Simulation summary

Compound; Symmetry; Method; Volume [Å3/atom]; measured
thorium oxide sulfide; #129; HSE06; 18; volume 17.62 Å³/atom (100 K, diffraction)
Cs2Hg6S7; P42nm; HSE06; 28; volume 27.62 Å³/atom (215 K, diffraction)
CaBi2; #63; rev-vdW-DF2; 31; volume 30.82 Å³/atom (diffraction)
magnesium dibromide; #164; PBE; 31; -
L12 LaPd3; Pm-3m; rev-vdW-DF2; 18; volume 18.85 Å³/atom (diffraction)
LiBaB9O15; #167; RPBE; 12; volume 11.43 Å³/atom (diffraction)
A-type Pr2O3; P-3m1; SCAN; 16; Pr2O3 (P321): volume 15.40 Å³/atom (diffraction)
zinc blende cuprous chloride; #216; RPBE; 21; volume 19.90 Å³/atom (diffraction)